Computed values

[r2SCAN+D3(BJ)-ATM] InVO4 (I41/a): average volume per atom = 10.9 Å³/atom; vs lab value: InVO4 (Cmcm): volume = 13.53 Å³/atom (diffraction)
[DFT (r2SCAN)] TaTi3Mo4 (Pmmm): average volume per atom = 16.0 Å³/atom
[DFT (r2SCAN)] MgSn2P2 (Cmc21): average volume per atom = 25.1 Å³/atom
[HISS] Ag10InSn (C2/m): average volume per atom = 18.4 Å³/atom
[DFT (r2SCAN)] chalcopyrite-type ZnSnSb2, uniaxial strain ε = -1% along [110]: average volume per atom = 31.4 Å³/atom
[r2SCAN-L] TiCuPtAl (F-43m): average volume per atom = 14.4 Å³/atom
[MACE-MPA-0 (machine-learned potential)] Sr2BiSbO6 (C2/m): average volume per atom = 15.3 Å³/atom
[DFT-PBEsol] Ta3Ga4 (Immm): average volume per atom = 15.9 Å³/atom
[hybrid DFT (HSE06)] Li2Nb2Se3S (P3m1): average volume per atom = 17.3 Å³/atom
[AM05] Sc3AlO6 (R-3): average volume per atom = 11.0 Å³/atom
[BEEF-vdW] RuRhAl2 (P4/mmm): average volume per atom = 13.6 Å³/atom
[DFT (r2SCAN)] Cu2HgSiS4 (I-42m): average volume per atom = 19.2 Å³/atom
[DFT-PBEsol] KNaSe6At2 (R3): average volume per atom = 38.5 Å³/atom
[GFN1-xTB (tight binding)] AlInP2 (Cm): average volume per atom = 23.8 Å³/atom
[optB88-vdW] GaAl2B2P5 (R3m): average volume per atom = 17.1 Å³/atom
[WC] Ti2PtPdGa2 (P-6m2), under 12 GPa pressure: average volume per atom = 14.1 Å³/atom